DFT results

Zr12(CN)C7PN3 (P3m1) (no spin) was studied in r²SCAN, where its calculated band gap equals 0.00 eV.
SrTaO2N (#123) was studied in HSE06, where its calculated band gap equals 1.62 eV. Experiment gives SrTaO2N (I4/mcm) a band gap of 2.1 eV.
Within r²SCAN, n = 3 Ruddlesden–Popper Sr4Ti3O10 is found to have a calculated band gap of 2.27 eV. Measurements on Sr4Ti3O10 (I4/mmm) find a band gap of 3.39 eV (film, 49.3 nm, in the basal plane, ellipsometry and reflectivity).
AgCd2InS4 (Pmn21) was studied in G0W0 with spin-orbit coupling, where its calculated band gap equals 1.97 eV.
DyInO3 (dysprosium indium oxide) (#185) was studied in GW (G0W0@r2SCAN) (remark: 4f levels left out), where its calculated band gap equals 3.95 eV.
Within HSE06, SrGd2O4 (strontium gadolinium oxide) (#62) is found to have a calculated band gap of 5.04 eV.
Within r²SCAN, Hf36CuSi17C18 (#187) is found to have a calculated band gap of 0.00 eV.
Within HSE06, Ba5Re3O15I (#185) is found to have a calculated band gap of 2.94 eV.
Within HSE06, Ru2Ge3 (P-4c2) is found to have a calculated band gap of 0.78 eV. In experiments on it, the band gap is 0.34 eV (tetragonal (high-temperature), high-temperature phase, from resistivity, resistivity vs temperature).
Within HSE06+D3, ZnSnC8O8N12H20Cl4 (P-1) is found to have a calculated band gap of 4.61 eV.
Ag2BiCuSe4 (I-42m) was studied in HSE06, where its calculated band gap equals 0.00 eV.
LaCuW2O8 (lanthanum copper tungsten oxide) (#2) was studied in DD-RSH-CAM with spin-orbit coupling, where its calculated band gap equals 4.36 eV.